NbSi3C4 (R3m)
functional: PBEsol
softest optical mode frequency at q = 0 (negative if unstable): 40.14 1/cm

Fe2SSe (P4mm), freestanding sheet, 3-layer-thick film
functional: rev-vdW-DF2
remark: doubtful
cleavage energy Ecl: 0.40 J m⁻²

YPbPSe (P4/mmm)
functional: PET-OMAD-S (machine-learned potential)
volume per atom: 25.0 Å³ per atom

CSi3 (P3m1), (11-20) slab, film thickness 5.1 Å
functional: PBEsol
E_vac − EF: 5.19 eV

Ag5Pb2O6 (P-31m), Cu incorporated on the Ag sublattice (CuAg) (3-fold site), 1/10 substitution
functional: PET-OMAD-S (machine-learned potential)
ΔE_sub: -0.28 eV

NiPtF6 (R-3), neutral Ni vacancy (VNi), vs. pure elements, 32 atoms/cell
functional: LDA
remark: doubtful
defect formation enthalpy ΔHf: 4.39 eV

indium(II) telluride (I4/mcm), (101) slab, film thickness 5.4 Å
functional: PBEsol
mean nearest-neighbor separation: 2.883 angstrom
film thickness measured between the outermost atomic centers: 3.497 angstrom
minimum atomic pair distance r_min: 2.796 angstrom

TlI, (110) film, about 15 Å thick
functional: HSE06@PBE
EA: 3.71 eV

HfZrSi4 (Pmma), (100) slab, film thickness 7.3 Å
functional: PBE
electronic DOS in a window of about ±0.2 eV centered on the Fermi energy: 0.413 states/eV per atom

NbWMo (Cmcm), (001) surface, 9.1 Å film
functional: PBE
mean nearest-neighbor separation: 2.708 angstrom
film thickness measured between the outermost atomic centers: 6.813 angstrom
minimum atomic pair distance r_min: 2.680 angstrom

carbon (R-3m), freestanding sheet, thickness 1 layer
functional: rev-vdW-DF2
cleavage energy Ecl: 0.33 J m⁻²

SnSiGe2O8 (Immm)
functional: PBEsol
E_f: -1.93 eV per atom

ScNb2VB4 (Amm2), (010) slab, film thickness 5.0 Å
functional: MACE-MPA-0 (machine-learned potential)
surface energy per unit area: 2.81 J m⁻²

Na2Si2Se5 (Cmcm), neutral Si vacancy (VSi) (site 2 of 2), vs. pure elements, 36 atoms/cell
functional: PET-OMat-S (machine-learned potential)
defect formation enthalpy ΔHf: 3.63 eV

Ta3Nb2VN6 (P31m)
functional: TPSS
remark: doubtful: it includes the strain energy of another functional's geometry
excess enthalpy over a mechanical mixture of P31m TaNbN2 and P31m TaVN2: -2.308 meV atom⁻¹

Ag2Cu3Al5 (C2/m)
functional: PET-OMat-S (machine-learned potential)
remark: without LO-TO splitting
ω_max(Γ): 330 1/cm

Sn4SeS3 (Pm)
functional: rev-vdW-DF2
a-axis lattice constant: 4.374 angstrom
cell parameter along the b axis: 4.065 angstrom
unit-cell parameter c: 11.38 angstrom
crystal density: 5.331 g/cc
mean nearest-neighbor separation: 2.673 angstrom
interaxial angle β in the conventional cell: 90.10 °

MgCo2 (P6_3/mmc)
functional: PBEsol
volume per atom: 12.6 Å³ per atom

HfNbS4 (P2/m)
functional: optB88-vdW
remark: doubtful: it includes the strain energy of another functional's geometry
E_f: -1.47 eV per atom

bcc indium metal, (001) slab, film thickness 11.4 Å
functional: PET-MAD-S 1.6 (machine-learned potential)
surface energy per unit area: 0.47 J m⁻²
expt.: In (I4/mmm): mean surface energy = 0.674 J/m² (high temperature, near melting point)

SnGeSeTe (R3m), (11-20) slab, film thickness 6.3 Å
functional: HSE06@PBE
calculated bandgap: 0.72 eV

YSc4N5 (C2/m), (100) slab, film thickness 18.8 Å
functional: r2SCAN+SOC
remark: doubtful: it includes the strain energy of another functional's geometry
surface energy per unit area: 3.09 J m⁻²

Bi2Te3 (R-3m), sheet, 3 layers
functional: MACE-MPA-0+D3(BJ) (machine-learned potential)
cleavage energy Ecl: 0.48 J m⁻²

NbFeZn2 (P4/mmm), (110) slab, film thickness 7.7 Å
functional: BLYP
remark: doubtful: it includes the strain energy of another functional's geometry
surface energy per unit area: 1.00 J m⁻²

zinc-blende ZnSe (F-43m), (110) slab, film thickness 6.0 Å
functional: r2SCAN
EA: 3.49 eV
expt.: electron affinity = 4.12 eV ((110) face, photoemission ionisation energy minus band gap)

chalcopyrite zinc germanium diphosphide (I-42d)
functional: LDA
volume per atom: 19.2 Å³ per atom
expt.: volume = 20.05 Å³/atom (diffraction)

Sc2AlGaO6 (R3)
functional: PBE
excess enthalpy over a mechanical mixture of R3c ScAlO3 and R3c ScGaO3: 4.611 meV atom⁻¹

AgHgLi6 (P4/mmm)
functional: PBE
remark: doubtful
excess enthalpy over a mechanical mixture of Fm-3m HgLi3 and Fm-3m AgLi3: 6.298 meV atom⁻¹

CsRb3Cl4 (Pm-3m)
functional: PBEsol
average electronic part of the relative permittivity: 2.420
n_avg (long-wavelength limit, mean over directions): 1.556
birefringence Δn (ne − no): 0.000

LiCoAs (P4/nmm), neutral Co vacancy, 24-atom cell, from the pure elements
functional: WC
remark: doubtful: it includes the strain energy of another functional's geometry
defect formation enthalpy ΔHf: 0.94 eV

Sn2GeS3Se3 (P31m)
functional: PBE+D3(BJ)
remark: doubtful
average electronic part of the relative permittivity: 10.96
n_avg (long-wavelength limit, mean over directions): 3.310

NaSbTe2 (R-3m), (11-20) slab, film thickness 10.9 Å
functional: LDA
EA: 4.30 eV